First-principles data

We ran r2SCAN meta-GGA on SrScAgTe3 (C2/m) and found that its longitudinal speed of sound in a polycrystal is 3.585 km/s, its transverse speed of sound in a polycrystal is 1.949 km/s and its elastic Debye temperature is 207.7 K.
We ran PET-OMat-S (machine-learned potential) on MgTaCo2 (Fm-3m) and found that its longitudinal speed of sound in a polycrystal is 5.239 km/s, its transverse speed of sound in a polycrystal is 2.821 km/s and its elastic Debye temperature is 392.3 K.
When CsCl-type AgLa (Pm-3m) is calculated with PET-MAD-S 1.6 (machine-learned potential), the longitudinal speed of sound in a polycrystal is 2.885 km/s, the transverse speed of sound in a polycrystal is 1.054 km/s and the elastic Debye temperature is 118.2 K. When it is measured, the Debye temperature is 125 K (cubic, calorimetric).
We ran PET-OMat-S (machine-learned potential) on LaN2 (Fm-3m) (remark: doubtful: the cell is unstable against strain in DFT) and found that its longitudinal speed of sound in a polycrystal is 5.369 km/s, its transverse speed of sound in a polycrystal is 2.983 km/s and its elastic Debye temperature is 384.1 K.
When MnFeGe2 (P4/mmm) (constrained to the MnFeSi2 lattice) is calculated with DFT (PBEsol), the longitudinal speed of sound in a polycrystal is 7.114 km/s, the transverse speed of sound in a polycrystal is 3.415 km/s and the elastic Debye temperature is 523.9 K.
When TiAgZn2 (Fm-3m) is calculated with MACE-MPA-0 (machine-learned potential), the longitudinal speed of sound in a polycrystal is 4.776 km/s, the transverse speed of sound in a polycrystal is 2.713 km/s and the elastic Debye temperature is 359.5 K.
We ran DFT (PBEsol) on Ni3Mn3Ga2 (Pmmm) (constrained to the Ni3Zn3Ga2 lattice) and found that its longitudinal speed of sound in a polycrystal is 5.149 km/s, its transverse speed of sound in a polycrystal is 2.716 km/s and its elastic Debye temperature is 392.0 K.
We ran DFT (PBEsol) on CrIrZn4 (C2/m) (remark: not the ground state) and found that its longitudinal speed of sound in a polycrystal is 4.988 km/s, its transverse speed of sound in a polycrystal is 2.764 km/s and its elastic Debye temperature is 385.7 K.
We ran MACE-MPA-0 (machine-learned potential) on MoCo4Pt (F-43m) and found that its longitudinal speed of sound in a polycrystal is 5.431 km/s, its transverse speed of sound in a polycrystal is 2.920 km/s and its elastic Debye temperature is 423.4 K.
When NbW5Mo2 (P4/mmm) is calculated with DFT (PBEsol), the longitudinal speed of sound in a polycrystal is 5.578 km/s, the transverse speed of sound in a polycrystal is 3.052 km/s and the elastic Debye temperature is 404.0 K.
When SnO2 (Fd-3m) is calculated with SevenNet-l3i5 (machine-learned potential), the longitudinal speed of sound in a polycrystal is 5.175 km/s, the transverse speed of sound in a polycrystal is 2.962 km/s and the elastic Debye temperature is 393.8 K. Experiment gives SnO2 (P42/mnm) a Debye temperature of 570 K. Experiment gives SnO2 (rutile, P42/mnm) a longitudinal speed of sound of 6.91 km/s (polycrystal) and a transverse speed of sound of 3.84 km/s.
We ran DFT (PBEsol) on PbN3Br (P2_1/m) and found that its longitudinal speed of sound in a polycrystal is 3.388 km/s, its transverse speed of sound in a polycrystal is 1.782 km/s and its elastic Debye temperature is 227.4 K.
We ran DFT (PBEsol) on Mn5B2 (C2/c) and found that its longitudinal speed of sound in a polycrystal is 7.398 km/s, its transverse speed of sound in a polycrystal is 3.837 km/s and its elastic Debye temperature is 612.7 K.
We ran SevenNet-l3i5 (machine-learned potential) on V6PdPt (Pm-3) and found that its longitudinal speed of sound in a polycrystal is 5.318 km/s, its transverse speed of sound in a polycrystal is 2.240 km/s and its elastic Debye temperature is 313.6 K.
We ran SevenNet-l3i5 (machine-learned potential) on Fe4CoRh (F-43m) and found that its longitudinal speed of sound in a polycrystal is 6.965 km/s, its transverse speed of sound in a polycrystal is 3.068 km/s and its elastic Debye temperature is 450.0 K.
We ran PET-OMat-S (machine-learned potential) on L12 Mn3Ge (Pm-3m) and found that its longitudinal speed of sound in a polycrystal is 5.646 km/s, its transverse speed of sound in a polycrystal is 2.934 km/s and its elastic Debye temperature is 424.4 K.
We ran PET-OMat-S (machine-learned potential) on MoMnFeZn (F-43m) (on the lattice of MoMnFeAl) and found that its longitudinal speed of sound in a polycrystal is 5.912 km/s, its transverse speed of sound in a polycrystal is 3.009 km/s and its elastic Debye temperature is 432.5 K.
When Nb6NiAu (Pm-3) is calculated with SevenNet-l3i5 (machine-learned potential), the longitudinal speed of sound in a polycrystal is 5.106 km/s, the transverse speed of sound in a polycrystal is 2.202 km/s and the elastic Debye temperature is 285.7 K.
We ran SevenNet-l3i5 (machine-learned potential) on Ca2AlNbO6 (Fm-3m) and found that its longitudinal speed of sound in a polycrystal is 8.419 km/s, its transverse speed of sound in a polycrystal is 4.666 km/s and its elastic Debye temperature is 681.9 K.
When NbCo6Al5 (Cmmm) is calculated with DFT (PBEsol), the longitudinal speed of sound in a polycrystal is 6.829 km/s, the transverse speed of sound in a polycrystal is 3.687 km/s and the elastic Debye temperature is 538.1 K.
We ran MACE-MPA-0 (machine-learned potential) on C15 KBi2 and found that its longitudinal speed of sound in a polycrystal is 2.314 km/s, its transverse speed of sound in a polycrystal is 1.097 km/s and its elastic Debye temperature is 110.5 K. Measurements on it find a Debye temperature of 123.4 K (single crystal, calorimetric, low-temperature specific heat).
When Rb3PoF (Pm-3m) is calculated with PET-MAD-S 1.6 (machine-learned potential), the longitudinal speed of sound in a polycrystal is 2.723 km/s, the transverse speed of sound in a polycrystal is 1.566 km/s and the elastic Debye temperature is 158.7 K.
We ran DFT (PBEsol) on Fe2Pt3Ni7 (C2/m) and found that its longitudinal speed of sound in a polycrystal is 5.422 km/s, its transverse speed of sound in a polycrystal is 2.908 km/s and its elastic Debye temperature is 424.2 K.
We ran CHGNet 0.3.0 (machine-learned potential) on Sr2NiTaO6 (Fm-3m) and found that its longitudinal speed of sound in a polycrystal is 5.458 km/s, its transverse speed of sound in a polycrystal is 2.709 km/s and its elastic Debye temperature is 387.3 K.
When WPt7 (Fm-3m) is calculated with PET-OMat-S (machine-learned potential), the longitudinal speed of sound in a polycrystal is 4.089 km/s, the transverse speed of sound in a polycrystal is 1.855 km/s and the elastic Debye temperature is 249.3 K.
We ran DFT (PBEsol) on ZnFe2Se4 (C2/m) and found that its longitudinal speed of sound in a polycrystal is 3.987 km/s, its transverse speed of sound in a polycrystal is 1.797 km/s and its elastic Debye temperature is 234.1 K.
When Cs2PF6 (Fm-3m) is calculated with r2SCAN meta-GGA, the longitudinal speed of sound in a polycrystal is 2.671 km/s, the transverse speed of sound in a polycrystal is 1.313 km/s and the elastic Debye temperature is 161.7 K.
When TiCoNi2 (P4/mmm) is calculated with r2SCAN meta-GGA, the longitudinal speed of sound in a polycrystal is 6.591 km/s, the transverse speed of sound in a polycrystal is 3.709 km/s and the elastic Debye temperature is 546.0 K.
When antifluorite K2O is calculated with SevenNet-0 (machine-learned potential), the longitudinal speed of sound in a polycrystal is 4.467 km/s, the transverse speed of sound in a polycrystal is 2.511 km/s and the elastic Debye temperature is 294.3 K.
When MgScIr4 (F-43m) (on the lattice of MgYIr4) is calculated with MACE-MPA-0 (machine-learned potential), the longitudinal speed of sound in a polycrystal is 4.040 km/s, the transverse speed of sound in a polycrystal is 1.992 km/s and the elastic Debye temperature is 257.3 K.
We ran EAM (force field) on TiCo5 (F-43m) and found that its longitudinal speed of sound in a polycrystal is 5.743 km/s, its transverse speed of sound in a polycrystal is 2.904 km/s and its elastic Debye temperature is 418.4 K.
We ran MACE-MPA-0 (machine-learned potential) on W3Pt (Pm-3n) and found that its longitudinal speed of sound in a polycrystal is 4.905 km/s, its transverse speed of sound in a polycrystal is 2.029 km/s and its elastic Debye temperature is 274.1 K.